Calculated properties

[PBE+D3(BJ)] PdNiTe4 (space group P2/m): ΔE_f = -0.30 eV per atom
[DFT-LDA] GeSi7 (space group Pmm2), pressurized to 3 GPa (remark: without LO-TO splitting): ω_max(Γ) = 528 cm-1
[r2SCAN meta-GGA] Ta3GeSn2 (space group P3m1): theoretical band gap = 0.00 eV
[DFT (PBEsol)] rocksalt ScN (space group Fm-3m): cell volume per atom = 11.1 A^3/atom [observed: volume 10.94 Å³/atom (diffraction)]
[PET-OMat-S (machine-learned potential)] CdHgZnS3 (space group P3m1): ΔE_f = -0.50 eV per atom
[DFT (PBE)] Sr6N2BiP (space group Fm-3m): calculated density = 4.760 g/cm3, mean nearest-neighbour (NN) spacing = 2.801 Å, a-axis lattice constant = 10.35 Å, average P-site bond length (12 nearest neighbors) = 3.658 Å
[PET-OMat-S (machine-learned potential)] PbHgSSe (space group P4/mmm) (remark: without LO-TO splitting): ω_max(Γ) = 112 cm-1
[DFT-LDA] rock-salt SnTe (space group Fm-3m): cell volume per atom = 30.1 A^3/atom [observed: volume 31.45 Å³/atom (diffraction)]
[DFT-LDA] CuIn (space group R-3m), at 20 GPa: cell volume per atom = 14.4 A^3/atom
[DFT (PBEsol)] LaZn5 (space group P6/mmm): ΔE_f = -0.31 eV per atom [observed: formation enthalpy -188 kJ/mol (give or take 0.039, at 298 K, by solution calorimetry in tin)]
[PBE+U] Gd2Pt6Al2P (space group Amm2): cell volume per atom = 17.9 A^3/atom
[DFT (PBE)] YInGa2O6 (space group Cm), under uniaxial strain of -2.4% in the [100] direction (remark: doubtful): harmonic mean of the directional hole effective masses = 2.721 m₀
[PBE+D4] CdZn7Te8 (space group R3m), (0001) biaxial strain, ε = -1%: electron effective mass m* = 0.08 m₀
[MACE-MPA-0 (machine-learned potential)] Ru5Co3Ni2 (space group Cmmm): B_0 = 261 GPa
[DFT (PBEsol)] Ag2SiO3 (space group Cmcm) (remark: without LO-TO splitting): ω_max(Γ) = 1077 cm-1
[DFT (PBEsol)] Cr3ZrCN3 (space group P3m1): ΔE_f = -0.51 eV per atom
[DFT (PBEsol)] Ag3Cu4Al5 (space group Cmm2), pressurized to 20 GPa: maximum first-shell bond length around aluminum = 3.073 Å, relative volume variation = -12.24 %
[MACE-MPA-0 (machine-learned potential)] SnSi2 (space group I-4m2): lowest zone-center optical phonon frequency (negative if imaginary) = 73.98 cm-1
[DFT (PBEsol)] NaMnO2 (space group P2/c), -2.4% biaxial strain in the (010) plane, other dimensions held (remark: doubtful): electron effective mass m* = 2.11 m₀
[MACE-MPA-0 (machine-learned potential)] ScBP2 (space group Cm) (remark: without LO-TO splitting): ω_max(Γ) = 876 cm-1
[SevenNet-0 (machine-learned potential)] ZnTaO3 (space group Pm-3m): ΔE_f = -1.93 eV per atom
[DFT (PBEsol)] NbMoS4, sheet, +1.5% uniaxial strain in its plane, at right angles to a shortest lattice vector, other dimensions held: work function Φ = 6.05 eV
[PET-MAD-S 1.6 (machine-learned potential)] Lu4Bi3P (space group Pm-3m): longitudinal acoustic velocity (polycrystalline average) = 3.313 km s⁻¹, transverse wave speed c_T in a polycrystalline solid = 1.922 km s⁻¹, Debye temperature (elastic) = 211.4 K
[DFT (PBEsol)] Hf3TiO8 (space group Immm), uniaxially strained by +3% along [100], zero transverse strain: mean nearest-neighbour (NN) spacing = 2.030 Å, d_min(Ti–first shell) = 2.002 Å, maximum first-shell bond length around titanium = 2.021 Å